{"formula": "VPtS2Se2", "sg": "P-3m1", "xc": "PBE+D3(BJ)", "DOS near EF (about ±0.2 eV) [states/eV per atom]": 0.341, "spin polarisation of the electronic states near the Fermi level [%]": 58.72, "maximum atom-resolved spin moment [μ_B]": 1.158}
{"formula": "Nb3S4Se2", "case": "sheet", "xc": "GFN1-xTB (tight binding)", "DOS near EF (about ±0.2 eV) [states/eV per atom]": 1.519}
{"formula": "CaFe2HfO6", "sg": "R32", "xc": "revTPSS", "DOS near EF (about ±0.2 eV) [states/eV per atom]": 0.417, "spin polarisation of the electronic states near the Fermi level [%]": -70.53, "maximum atom-resolved spin moment [μ_B]": 2.610}
{"formula": "AuGaTe2", "sg": "P3m1", "case": "+2% biaxial strain in the (0001) plane", "xc": "RPBE", "DOS near EF (about ±0.2 eV) [states/eV per atom]": 0.300}
{"formula": "intermetallic PdFe", "sg": "Pm-3m, #221", "measured": "PdFe (P4/mmm): ordered moment 2.9 μB (for Fe, neutron diffraction)", "xc": "r2SCAN", "remark": "not the ground state", "DOS near EF (about ±0.2 eV) [states/eV per atom]": 1.050, "spin polarisation of the electronic states near the Fermi level [%]": -74.44, "maximum atom-resolved spin moment [μ_B]": 3.426}
{"formula": "tantalum manganese antimonide Ta3Mn3Sb2", "sg": "Pmm2, #25", "xc": "rev-vdW-DF2", "DOS near EF (about ±0.2 eV) [states/eV per atom]": 0.672, "spin polarisation of the electronic states near the Fermi level [%]": 27.14, "maximum atom-resolved spin moment [μ_B]": 2.321}
{"formula": "indium germanide InGe", "sg": "I-4m2, #119", "xc": "PBEsol", "DOS near EF (about ±0.2 eV) [states/eV per atom]": 0.484}
{"formula": "tantalum tungsten carbide TaWC2", "sg": "R-3m, #166", "case": "+2.25% shear, axes [11-20] and [0001]", "xc": "LDA", "DOS near EF (about ±0.2 eV) [states/eV per atom]": 0.374, "mean magnitude of the group velocity on the Fermi surface [10⁵ m/s]": 7.474, "strain energy per atom [meV atom⁻¹]": 4.640, "τ [GPa]": 6.357}
{"formula": "Zr2Se3Te", "sg": "Cm", "case": "-0.5% biaxial strain in the (100) plane", "xc": "r²SCAN+D3(BJ)", "remark": "doubtful", "DOS near EF (about ±0.2 eV) [states/eV per atom]": 0.041}
{"formula": "PdNb2S3Se3", "case": "sheet", "xc": "WC", "DOS near EF (about ±0.2 eV) [states/eV per atom]": 0.175}
{"formula": "titanium nitride TiN", "sg": "Fm-3m, #225", "case": "fixed ZrN cell", "measured": "unstrained TiN (cubic, Fm-3m): shear modulus 192 GPa, Young's modulus 370 GPa", "xc": "PBEsol", "DOS near EF (about ±0.2 eV) [states/eV per atom]": 0.575, "mean magnitude of the group velocity on the Fermi surface [10⁵ m/s]": 5.564, "arithmetic mean of the Voigt and Reuss shear moduli [GPa]": 86.14, "Hill-averaged Young's modulus [GPa]": 194.7, "elastic stiffness c11 [GPa]": 151.0, "elastic stiffness c12 [GPa]": 56.16}
{"formula": "intermetallic NiPt", "sg": "R-3m, #166", "case": "+4.5% shear, axes [0001] and [11-20]", "measured": "unstrained Ni0.5Pt0.5 (alloy, Fm-3m): ordered moment 0.28 μB (for Ni, magnetic diffuse neutron scattering)", "xc": "PBE", "DOS near EF (about ±0.2 eV) [states/eV per atom]": 1.477, "mean magnitude of the group velocity on the Fermi surface [10⁵ m/s]": 3.245, "spin polarisation of the electronic states near the Fermi level [%]": -66.36, "maximum atom-resolved spin moment [μ_B]": 0.822, "strain energy per atom [meV atom⁻¹]": 7.231, "τ [GPa]": 3.784}
{"formula": "L21 Zn2AgAu", "xc": "PBEsol+SOC", "DOS near EF (about ±0.2 eV) [states/eV per atom]": 0.245, "mean magnitude of the group velocity on the Fermi surface [10⁵ m/s]": 13.62}
{"formula": "AlBSb2", "sg": "P-3m1, #164", "xc": "PBE+D3(BJ)", "DOS near EF (about ±0.2 eV) [states/eV per atom]": 0.390}
{"formula": "lead niobium tin oxide Pb2NbSnO6", "sg": "P4/mmm, #123", "case": "under 15 GPa", "xc": "PBE", "DOS near EF (about ±0.2 eV) [states/eV per atom]": 0.379}
{"formula": "vacancy-ordered double perovskite WRb2Cl6", "xc": "r2SCAN", "DOS near EF (about ±0.2 eV) [states/eV per atom]": 1.183}
{"formula": "AlIn3Sb3As", "sg": "Pmmm, #47", "case": "under uniaxial strain of -0.8% in the [100] direction", "xc": "PBEsol", "DOS near EF (about ±0.2 eV) [states/eV per atom]": 0.484}
{"formula": "hafnium tantalum carbide HfTa4C5", "sg": "C2/m, #12", "case": "under uniaxial strain of -2.4% in the [010] direction", "xc": "PBEsol", "DOS near EF (about ±0.2 eV) [states/eV per atom]": 0.269, "strain energy per atom [meV atom⁻¹]": 10.93, "uniaxial tensile stress (negative in compression) [GPa]": -13.08}
{"formula": "SrGeTeSe6", "sg": "P312, #149", "xc": "r²SCAN+D3(BJ)", "remark": "doubtful", "DOS near EF (about ±0.2 eV) [states/eV per atom]": 0.232}
{"formula": "Nb2VGeSi5", "sg": "I4mm, #107", "case": "under 9 GPa", "xc": "WC", "DOS near EF (about ±0.2 eV) [states/eV per atom]": 0.335}
{"formula": "ruthenium sulfide RuS2", "sg": "P4_2/mnm, #136", "xc": "TPSS", "DOS near EF (about ±0.2 eV) [states/eV per atom]": 0.358}
{"formula": "europium nickel arsenide EuNi2As2", "sg": "I4/mmm, #139", "xc": "SCAN", "remark": "doubtful", "DOS near EF (about ±0.2 eV) [states/eV per atom]": 0.865, "spin polarisation of the electronic states near the Fermi level [%]": 48.21}
{"formula": "CrMoN2", "sg": "P-3m1", "case": "on the lattice of WMoN2", "xc": "PBE", "DOS near EF (about ±0.2 eV) [states/eV per atom]": 0.750, "mean magnitude of the group velocity on the Fermi surface [10⁵ m/s]": 3.205, "spin polarisation of the electronic states near the Fermi level [%]": 39.46, "maximum atom-resolved spin moment [μ_B]": 1.389}
{"formula": "TiVCN", "sg": "R3m", "xc": "PW91", "DOS near EF (about ±0.2 eV) [states/eV per atom]": 0.433, "mean magnitude of the group velocity on the Fermi surface [10⁵ m/s]": 4.190}